- CoPt [Pm-3m]: MEAM (force field) (remark: doubtful: the cell is unstable against strain in DFT) stiffness matrix element C11 -308.4 GPa, stiffness matrix element C12 441.7 GPa, stiffness matrix element C44 175.2 GPa
- Al4CuIr [I422, #97]: PET-OMat-S (machine-learned potential) stiffness matrix element C11 140.9 GPa, stiffness matrix element C12 144.8 GPa, stiffness matrix element C13 78.92 GPa, stiffness matrix element C33 170.9 GPa, stiffness matrix element C44 14.43 GPa
- Ni [Fm-3m]: LDA stiffness matrix element C11 335.5 GPa, stiffness matrix element C12 209.9 GPa, stiffness matrix element C44 155.6 GPa, Voigt-Reuss-Hill Poisson ratio ν_VRH 0.312, aggregate compressional wave velocity V_P 6.380 km s⁻¹, S-wave velocity of the polycrystalline material 3.334 km s⁻¹; vs experiment: C11 = 248.1 GPa (fcc, 298 K), C12 = 147.3 GPa (fcc), C44 = 124.7 GPa (cubic, single crystal, 298 K), Poisson's ratio = 0.312 (fcc), longitudinal speed of sound = 5.79 km/s (polycrystal), transverse speed of sound = 3080 m/s (fcc)
- O3ScY [P3m1, #156]: SevenNet-0 (machine-learned potential) (remark: doubtful: the cell is unstable against strain in DFT) stiffness matrix element C11 222.1 GPa, stiffness matrix element C12 158.3 GPa, stiffness matrix element C13 86.70 GPa, stiffness matrix element C33 144.2 GPa, stiffness matrix element C44 61.97 GPa
- AuO2Sb [P4mm, #99]: PBE (remark: doubtful: the cell is unstable against strain in DFT) stiffness matrix element C11 -4.83 GPa, stiffness matrix element C12 187.5 GPa, stiffness matrix element C13 41.00 GPa, stiffness matrix element C33 57.73 GPa, stiffness matrix element C44 -43.23 GPa
- β-titanium: PBE (remark: doubtful: the cell is unstable against strain in DFT) stiffness matrix element C11 91.94 GPa, stiffness matrix element C12 113.6 GPa, stiffness matrix element C44 40.93 GPa
- LaBi2FeO6 [R3]: PET-OMat-S (machine-learned potential) stiffness matrix element C11 136.9 GPa, stiffness matrix element C12 114.4 GPa, stiffness matrix element C13 50.25 GPa, stiffness matrix element C33 99.03 GPa, stiffness matrix element C44 23.97 GPa
- δ-TiH2 [Fm-3m]: PBEsol (remark: doubtful: the cell is unstable against strain in DFT) stiffness matrix element C11 127.5 GPa, stiffness matrix element C12 163.5 GPa, stiffness matrix element C44 -15.25 GPa